ZnCl2, 2D sheet; PBE; directional harmonic mean hole mass ⟨1/mh*⟩⁻¹: 1.126 m_0; average in-plane Young's modulus of the sheet: 30.42 N/m
WMoO6 (space group P4cc, No. 103), biaxial ε∥ = +0.5%, (001) plane; SevenNet-0 (machine-learned potential); strain-induced change in total energy: 0.141 meV/atom; half-trace of the in-plane stress tensor (compression negative): 0.328 GPa
GeSiN2O (space group Cm, No. 8), uniaxially strained by +2.4% along [001]; RPBE; computed electronic band gap: 3.5 eV
alpha-NaFeO2; rSCAN (remark: not the ground state); maximum site-projected spin moment: 4.115 μB; vs experiment: NaFeO2 (β, Pna21): ordered moment 4.2 μB (for Fe, 290 K)
CdSiN2 (space group R3m, No. 160), at 8 gigapascals; PBE; lowest ω_opt(Γ) (< 0 if imaginary): 109.2 cm-1
LuAl3O6 (space group R3, No. 146), uniaxially strained by +0.8% along [1-100]; AM05; computed electronic band gap: 4.7 eV
WMo (space group Imma), +2.4% uniaxial strain along [010], other dimensions held; EAM (force field); strain-induced change in total energy: 13.26 meV/atom; uniaxial normal stress (compression negative): 11.01 GPa
HgCu2 (space group P-3m1, No. 164); PET-OMAD-S (machine-learned potential); mean atomic volume: 15 Å³ per atom
ZrSiC2 (space group P3m1, No. 156); rev-vdW-DF2 (remark: doubtful: the gap is so narrow that the bands may be inverted); directional harmonic mean hole mass ⟨1/mh*⟩⁻¹: 0.223 m_0
monoclinic ZrO2; rigid-ion Morse (force field); mean atomic volume: 12 Å³ per atom; vs experiment: volume 11.74 Å³/atom (diffraction)
NaMgHCl2 (space group P2/m, No. 10); PBEsol (remark: without LO-TO splitting); highest phonon wavenumber at q = 0 (without LO–TO splitting): 1662 cm-1
Hf2GeSi3 (space group C2, No. 5); PET-OMat-S (machine-learned potential) (remark: without LO-TO splitting); highest phonon wavenumber at q = 0 (without LO–TO splitting): 335 cm-1
Zn5SSe3Te (space group Imm2); LDA; conduction-band effective mass: 0.08 m_0
half-Heusler YPdSb (space group F-43m); GW (G₀W₀@PBE); computed electronic band gap: 0.5 eV
In4P3As (space group Cm), -1% biaxial strain in the (010) plane; PBEsol; d_max from In to its first coordination shell: 2.611 Å; strain component in the direction normal to (010): 0.738 %
SnSSe, sheet; HSE06@PBE; computed electronic band gap: 1.6 eV
TiVCu2 (space group Pmm2, No. 25); PBE; mean atomic volume: 14 Å³ per atom
Sc8P3I3 (space group C2/m, No. 12), uniaxially strained by -1% along [001]; SevenNet-0 (machine-learned potential); strain-induced change in total energy: 0.420 meV/atom; uniaxial normal stress (compression negative): -0.567 GPa
PtReS4 (space group P2/m, No. 10); LDA; computed electronic band gap: 0.0 eV
antifluorite Li2Te, -4.5% strain along the [001] axis, no transverse cell relaxation; HSE06@PBE; computed direct gap Eg,dir: 4.134 eV
Au3Cd (space group Pm-3m, No. 221); PET-OMAD-S (machine-learned potential); lowest ω_opt(Γ) (< 0 if imaginary): 71.22 cm-1
SiGe (space group P63/mmc, No. 194); LDA; longitudinal sound velocity vl (polycrystalline): 5.136 km/s; transverse acoustic velocity vT in polycrystalline form: 2.530 km/s; Debye characteristic temperature from elastic data: 326.6 K
PrBi2O4I (space group P4/mmm, No. 123), at 4 gigapascals; PBE+U; maximum site-projected spin moment: 1.906 μB
InGa2AlO6 (space group Cm, No. 8); SevenNet-l3i5 (machine-learned potential); lowest ω_opt(Γ) (< 0 if imaginary): 99.02 cm-1
As4S3Te3 (space group R3m, No. 160); MACE-MPA-0+D3(BJ) (machine-learned potential); formation energy from the elements: -0.1 eV atom⁻¹
CdHg2Te3 (space group C2, No. 5); LDA; mean atomic volume: 29 Å³ per atom
HfMoN2F2 (space group P-4m2, No. 115); PBEsol; calculated density: 8.745 g/cc; mean nearest-neighbor separation: 2.151 Å; unit-cell edge length a: 3.579 Å; c: 5.046 Å; ⟨dNN⟩ (Mo site, 8-fold coordination): 2.181 Å
LiInO2 (space group P4/mmm, No. 123); SevenNet-l3i5 (machine-learned potential); lowest ω_opt(Γ) (< 0 if imaginary): -348.5 cm-1
PdPt2Ni9 (space group Cmmm, No. 65); PBE; density of states within about 0.4 eV of the Fermi energy: 1.506 states/eV per atom; spin polarization near the Fermi level: -59.58 %; maximum site-projected spin moment: 0.728 μB
LaBiAl2O6 (space group R32, No. 155); MACE-MPA-0 (machine-learned potential) (remark: without LO-TO splitting); highest phonon wavenumber at q = 0 (without LO–TO splitting): 706 cm-1
InScZnO4 (space group R3m, No. 160); MACE-MPA-0+D3(BJ) (machine-learned potential); G_Hill: 49.05 GPa; polycrystalline Young's modulus (Hill): 131.7 GPa; C11: 225.1 GPa; C12: 138.8 GPa; C13: 83.66 GPa; C33: 201.9 GPa
HfSSe (space group C2/m, No. 12); PET-MAD-S 1.6+D3(BJ) (machine-learned potential) (remark: without LO-TO splitting); highest phonon wavenumber at q = 0 (without LO–TO splitting): 308 cm-1